Computed values

At the LDA (VWN) level, tetragonal Bi2O2Te (I4/mmm) (-1.6% equibiaxial strain in (110)) shows a theoretical band gap of 0.0 eV. At the rev-vdW-DF2 level, HfSnS2Se2 (P-3m1) (-0.5% biaxial strain in the (0001) plane) (remark: doubtful: the gap is so narrow that the bands may be crossed or inverted) shows a theoretical band gap of 0.1 eV. At the r²SCAN level, lithium niobite (NbLiO2) (+2.4% equibiaxial strain in (11-20)) shows a lattice strain perpendicular to the (11-20) planes of -0.844 %. At the LDA level, tetragonal In2Cu3PdZr2 (P-4m2) shows a density of states within about 0.2 eV of the Fermi energy of 0.255 states/eV per atom. At the HSE06+D3(BJ) level, beta-AuSe (+1.5% uniaxial strain parallel to [001]) shows a lowest zone-centre optic mode frequency (negative when imaginary) of 55.96 cm-1. At the r²SCAN level, scheelite-type VYO4 (I41/a) (biaxially strained by -3% in the (100) plane, cell otherwise fixed) shows an elastic strain energy of 24.70 meV atom⁻¹ and an avg. in-plane stress (+ = tension) of -11.96 GPa. At the r²SCAN level, trigonal AlGa2P2Sb (P3m1) (under 1.5 GPa pressure) shows a volume change of -1.935 %. According to r²SCAN, monoclinic BiYNa2Te3Se (Pm) (+2% equibiaxial strain in (010)) (remark: without LO-TO splitting) has a maximum zone-center phonon frequency (no LO-TO splitting) of 182 cm-1. According to optB88-vdW, monoclinic Nb3TiB4 (Cm) has a density of states within about 0.2 eV of the Fermi energy of 0.292 states/eV per atom. According to PBEsol, orthorhombic ScYB4 (Pmmm) ((1,1) superlattice) has a dimensionless electron–phonon coupling λel-ph of 0.349 and an electron mean free path λ (300 K) of 10.33 nm. According to HSE06+D3(BJ), 4Hb-TaS2 (P63/mmc) (-0.5% biaxial strain in the (0001) plane) has a density of states within about 0.4 eV of the Fermi energy of 0.401 states/eV per atom, an elastic strain energy of 0.807 meV atom⁻¹ and an avg. in-plane stress (+ = tension) of -1.423 GPa. At the HSE06 level, trigonal ordered Sn0.375Ge0.25Si0.375 (P3m1) shows a formation energy from the elements of 0.2 eV per atom. At the PBEsol level, hexagonal La2RbCsO4 (P-6m2) (+3% equibiaxial strain in (0001)) shows a static relative permittivity of 25. At the r²SCAN level, In3AlSbP3 (Pmm2) (on the lattice of In3AlAsP3) shows a theoretical band gap of 1.1 eV. According to r²SCAN, tetragonal AgCoHf4 (P4/mmm) has a volume per atom of 19 Å³/atom. At the HSEsol level, LaAu2Pb2 (I4/mmm) shows a volume per atom of 26 Å³/atom. According to PBEsol+DMFT, hexagonal RuScGe (P-62m) has a theoretical band gap of 0.0 eV. According to WC, trigonal Sr2TeCl2 (P-3m1) has a single-crystal elastic constant C33 of 50.29 GPa, a single-crystal elastic constant C44 of 25.16 GPa, a Poisson's ratio (Voigt–Reuss–Hill average) of 0.297, a polycrystalline longitudinal sound velocity of 3.865 km/s, a speed of sound (shear waves, polycrystal) of 2.076 km/s and an elastic Debye temperature θD of 219.6 K. According to PBEsol, PbZn4S2Se3 (R3m) (on the lattice of HgZn4S2Se3) has a theoretical band gap of 1.0 eV. At the r²SCAN level, monoclinic NiMg2N2 (C2/m) (biaxially strained by +3% in the (001) plane, cell otherwise fixed) shows a density of states within about 0.2 eV of the Fermi energy of 0.125 states/eV per atom, an elastic strain energy of 18.06 meV atom⁻¹ and an avg. in-plane stress (+ = tension) of 7.479 GPa. At the PBEsol level, Li4Al4Si3Ge (P-43m) shows a speed of sound (shear waves, polycrystal) of 4.747 km/s and an elastic Debye temperature θD of 602.7 K. According to HSE06, orthorhombic Sn2Cu2Ni3Co (Fmmm) has a lowest zone-centre optic mode frequency (negative when imaginary) of 69.56 cm-1. According to HSE12, cubic CuIr (Pm-3m) has a bulk modulus of 254 GPa. According to r²SCAN+D3(BJ), rhombohedral SiP (R3m) has a theoretical smallest direct gap of 2.211 eV. In experiments on SiP (Cmc21), the band gap is 1.71 eV.